{"compound": "B-doped layered hexagonal Ga0.75Sc0.25N (12.5% of cation sites, layers held flat)", "system": "σ = 0, single SQS configuration, Ga30Sc12B6N48", "method": "DFT (PBEsol)", "remark": "not checked against measurements", "lattice parameter a [Å]": 3.283, "lattice constant c [Å]": 4.796}
{"compound": "La-doped wurtzite Al0.67Sc0.33N with La on 8.33% of cation sites", "system": "(0001) growth plane, +3% biaxial strain, disorder represented by a single quasi-random Al28Sc16La4N48 supercell", "method": "DFT-LDA", "remark": "not checked against measurements", "lattice parameter a [Å]": 3.407, "lattice constant c [Å]": 4.810}
{"compound": "HfO2:Cr (Pca2₁, 12.5% cation-site substitution, 3.12% of O sites vacant for charge balance)", "system": "σ = 0, single SQS configuration, Hf28Cr4O62", "method": "r2SCAN+rVV10", "remark": "not checked against measurements", "lattice parameter a [Å]": 5.204, "b-axis lattice constant [Å]": 4.990, "lattice constant c [Å]": 5.042}
{"compound": "Hf0.5Zr0.5O2:Mg (Pca2₁, 6.25% cation-site substitution, 3.12% of O sites vacant for charge balance)", "system": "(001) growth plane, 0% biaxial strain, disorder represented by a single quasi-random Hf15Zr15Mg2O62 supercell", "method": "DFT (r2SCAN)", "remark": "not checked against measurements", "lattice parameter a [Å]": 5.236, "b-axis lattice constant [Å]": 5.056, "lattice constant c [Å]": 5.091}
{"compound": "MgPd5P", "space_group": "P4/mmm", "method": "DFT (r2SCAN)", "lattice parameter a [Å]": 3.907, "lattice parameter c [Å]": 6.908}
{"compound": "ZrO2:Ni (Pca2₁, 6.25% cation-site substitution, 3.12% of O sites vacant for charge balance)", "system": "σ = 0, single SQS configuration, Zr30Ni2O62", "method": "DFT-LDA", "remark": "not checked against measurements", "lattice parameter a [Å]": 5.182, "b-axis lattice constant [Å]": 5.014, "lattice constant c [Å]": 5.042}
{"compound": "PbLi3", "space_group": "Fm-3m", "method": "DFT (r2SCAN)", "lattice parameter a [Å]": 6.669, "observed": "a = 6.687 Å (β-Li3Bi type, X-ray diffraction)"}
{"compound": "perovskite SrTiO3 with 2 Sc substituting for Ti and 1 O vacancy per 4 formula units", "system": "most stable configuration found, fully relaxed, monoclinic Cm, pseudocubic a ≤ b ≤ c", "method": "DFT-LDA", "remark": "not checked against measurements", "lattice parameter a [Å]": 3.897, "b-axis length [Å]": 3.936, "lattice parameter c [Å]": 3.988, "cell volume divided by the number of formula units [Å³]": 61.15, "mean interoctahedral B–X–B bond angle [°]": 162.6, "maximum lattice angle deviation from 90° [°]": 1.2}
{"compound": "perovskite-type SrTiO3 in which calcium replaces 4 of the strontium atoms in 8 formula units", "system": "(001)-oriented film, +3% biaxial epitaxial strain, one SQS supercell, Pm symmetry, a_pc ≤ b_pc", "method": "r2SCAN+rVV10", "remark": "not checked against measurements; for one orientation of the dopants", "lattice parameter a [Å]": 3.984, "b-axis length [Å]": 3.984, "lattice parameter c [Å]": 3.770, "cell volume divided by the number of formula units [Å³]": 59.82}
{"compound": "SrTiO3 (perovskite, 4 f.u. cell, 1 Nb in place of Ti, 1 N in place of O)", "system": "minimum-energy configuration among those sampled, fully optimized, P4 symmetry, a ≤ b ≤ c in pseudocubic notation", "method": "DFT-LDA", "remark": "not checked against measurements", "lattice parameter a [Å]": 3.853, "b-axis length [Å]": 3.853, "lattice parameter c [Å]": 3.964, "cell volume divided by the number of formula units [Å³]": 58.85, "mean interoctahedral B–X–B bond angle [°]": 168.6}
{"compound": "rutile TiO2 with 1 In for Ti and 1 Ta for Ti in 8 formula units", "system": "lowest arrangement found, stress-free, space group P1, the ideal rutile cell's axes a ≤ b", "method": "DFT (PBEsol)", "remark": "not checked against measurements; functionals give different space groups", "lattice parameter a [Å]": 4.665, "b-axis length [Å]": 4.666, "lattice parameter c [Å]": 2.998, "cell volume divided by the number of formula units [Å³]": 32.63, "maximum lattice angle deviation from 90° [°]": 0.7}
{"compound": "Ruddlesden-Popper Sr4Ti3O10 with 2 Al for Ti and 1 O vacancy in 2 formula units", "system": "lowest arrangement found, stress-free, space group Amm2, the ideal Ruddlesden-Popper cell's axes a ≤ b", "method": "DFT (PBEsol)", "remark": "not checked against measurements", "lattice parameter a [Å]": 3.838, "b-axis length [Å]": 3.838, "lattice parameter c [Å]": 28.032, "cell volume divided by the number of formula units [Å³]": 206.47, "mean interoctahedral B–X–B bond angle [°]": 172.2}
{"compound": "anatase-type TiO2 with Ti-site co-doping by 2 Sc and 2 Sb per 8 formula units", "system": "most stable configuration found, fully relaxed cell, P2221 symmetry, ideal anatase axes with a ≤ b", "method": "DFT (PBEsol)", "remark": "not checked against measurements", "lattice parameter a [Å]": 3.846, "b-axis length [Å]": 3.846, "lattice parameter c [Å]": 9.995, "cell volume divided by the number of formula units [Å³]": 36.96, "maximum lattice angle deviation from 90° [°]": 0.1}
{"compound": "cubic zinc-blende AlN with 4.17% of the cations substituted by Zn and 2.08% by Ta", "system": "σ = 0, single SQS configuration, Al45Zn2TaN48", "method": "r2SCAN+rVV10", "remark": "not checked against measurements", "lattice parameter a [Å]": 4.385}
{"compound": "wurtzite AlN with Zn on 16.7% of the cation sites and Ti on 16.7% of the cation sites", "system": "(0001) film at 0% biaxial strain, one quasi-random Al32Zn8Ti8N48 cell", "method": "DFT (PBEsol)", "remark": "not checked against measurements", "lattice parameter a [Å]": 3.168, "lattice constant c [Å]": 5.029}
{"compound": "SrTiO3/SrZrO3 superlattice (perovskite structure, (111) orientation)", "system": "layers 1 and 1 cation planes thick, unstressed P21/c cell, pseudo-cubic axes ordered a ≤ b ≤ c", "method": "DFT (PBEsol)", "remark": "not checked against measurements", "lattice parameter a [Å]": 3.985, "b-axis length [Å]": 3.996, "lattice parameter c [Å]": 3.996, "cell volume divided by the number of formula units [Å³]": 63.63, "mean interoctahedral B–X–B bond angle [°]": 161.8, "maximum lattice angle deviation from 90° [°]": 0.1}
{"compound": "wurtzite-type GaN containing Ge at 18.8% of cation sites and charge-balancing cation vacancies at 6.25% of cation sites", "system": "σ = 0, single SQS configuration, Ga36Ge9N48", "method": "DFT (PBEsol)", "remark": "not checked against measurements", "lattice parameter a [Å]": 3.174, "lattice constant c [Å]": 5.172}
{"compound": "SrTiO3/BaZrO3 superlattice (perovskite structure, (110) orientation)", "system": "1 and 1 cation planes in turn, stress-free, space group Fmm2, pseudocubic axes a ≤ b", "method": "r2SCAN+rVV10", "remark": "not checked against measurements", "lattice parameter a [Å]": 4.033, "b-axis length [Å]": 4.033, "lattice parameter c [Å]": 4.132, "cell volume divided by the number of formula units [Å³]": 67.21, "mean interoctahedral B–X–B bond angle [°]": 170.0, "maximum lattice angle deviation from 90° [°]": 0.1}
{"compound": "rutile-phase TiO2 containing 2 Al in place of Ti and 1 vacant O site per 8 formula units", "system": "min-energy config. found, (110) film, 50% of full strain to SnO2 lattice, SG Cm, ideal rutile axes, a ≤ b", "method": "DFT-LDA", "remark": "not checked against measurements", "lattice parameter a [Å]": 4.505, "b-axis length [Å]": 4.505, "lattice parameter c [Å]": 3.060, "cell volume divided by the number of formula units [Å³]": 31.05, "maximum lattice angle deviation from 90° [°]": 1.0}
{"compound": "Lu-doped wurtzite AlN with Lu on 8.33% of cation sites", "system": "(0001) growth plane, +3% biaxial strain, disorder represented by a single quasi-random Al44Lu4N48 supercell", "method": "DFT (PBEsol)", "remark": "not checked against measurements", "lattice parameter a [Å]": 3.260, "lattice constant c [Å]": 4.890}
{"compound": "polar orthorhombic (Pca21) HfO2 with uncompensated vacancies on 1.56% of the O sites", "system": "(111) film at +2% biaxial strain, Hf32O63 cell", "method": "r2SCAN+rVV10", "remark": "not checked against measurements", "lattice parameter a [Å]": 5.276, "b-axis lattice constant [Å]": 5.060, "lattice constant c [Å]": 5.070}
{"compound": "layered hexagonal (held flat) AlN with Sc on 8.33% of the cation sites", "system": "clamped to the wurtzite phase's (0001) plane at +2% biaxial strain, one quasi-random Al44Sc4N48 cell", "method": "DFT (PBEsol)", "remark": "not checked against measurements", "lattice parameter a [Å]": 3.213, "lattice constant c [Å]": 4.320}
{"compound": "CaBe2Ge2-type Ir2YSi2", "method": "DFT (r2SCAN)", "lattice parameter a [Å]": 4.111, "lattice parameter c [Å]": 9.805, "observed": "a = 4.072, c = 9.72 Å (293 K, diffraction)"}
{"compound": "cubic zinc-blende Al0.75Sc0.25N with 16.7% of the cations substituted by Gd", "system": "σ = 0, single SQS configuration, Al28Sc12Gd8N48", "method": "DFT (PBEsol)", "remark": "not checked against measurements", "lattice parameter a [Å]": 4.640}
{"compound": "Cu3Mg2Si", "space_group": "P63/mmc", "method": "RPBE", "lattice parameter a [Å]": 5.0837, "lattice parameter c [Å]": 7.972, "observed": "a = 5.014, c = 7.889 Å (MgZn2 type (C14), low-temperature form)"}
{"compound": "B2 HgMg", "method": "DFT (r2SCAN)", "lattice parameter a [Å]": 3.450, "observed": "a = 3.442 Å (B2 (CsCl type))"}
{"compound": "ZB ZnO containing indium dopants on 4.17% of cation sites and compensating cation vacancies at a site fraction of 2.08%", "system": "σ = 0, single SQS configuration, Zn45In2O48", "method": "r2SCAN+rVV10", "remark": "not checked against measurements", "lattice parameter a [Å]": 4.556}
{"compound": "Al0.83Sc0.17N in the NaCl (B1) structure containing 12.5% lutetium on the metal sites", "system": "σ = 0, single SQS configuration, Al34Sc8Lu6N48", "method": "r2SCAN+rVV10", "remark": "not checked against measurements", "lattice parameter a [Å]": 4.236}
{"compound": "Lu-doped layered hexagonal Al0.83Sc0.17N (8.33% of cation sites, layers held flat)", "system": "σ = 0, single SQS configuration, Al36Sc8Lu4N48", "method": "r2SCAN+rVV10", "remark": "not checked against measurements", "lattice parameter a [Å]": 3.408, "lattice constant c [Å]": 4.290}
{"compound": "anatase phase of TiO2", "system": "(100)-oriented film under 0% biaxial strain, space group I41/amd, axes of the ideal anatase cell", "method": "DFT-LDA", "remark": "not checked against measurements", "lattice parameter a [Å]": 3.742, "b-axis length [Å]": 3.742, "lattice parameter c [Å]": 9.461, "cell volume divided by the number of formula units [Å³]": 33.13}
{"compound": "Sc-doped layered hexagonal AlN (33.3% of cation sites, layers held flat)", "system": "+1% biaxial strain relative to the wurtzite phase's (0001) plane, one Al32Sc16N48 SQS cell", "method": "DFT (r2SCAN)", "remark": "not checked against measurements", "lattice parameter a [Å]": 3.296, "lattice constant c [Å]": 4.453}
{"compound": "perovskite-phase SrTiO3 with 2 nitrogen substituted for oxygen and 1 oxygen vacancy for every 8 formula units", "system": "minimum-energy configuration among those sampled, fully optimized, P1 symmetry, a ≤ b ≤ c in pseudocubic notation", "method": "DFT-LDA", "remark": "not checked against measurements", "lattice parameter a [Å]": 3.856, "b-axis length [Å]": 3.864, "lattice parameter c [Å]": 3.870, "cell volume divided by the number of formula units [Å³]": 57.66, "mean interoctahedral B–X–B bond angle [°]": 170.5, "maximum lattice angle deviation from 90° [°]": 0.1}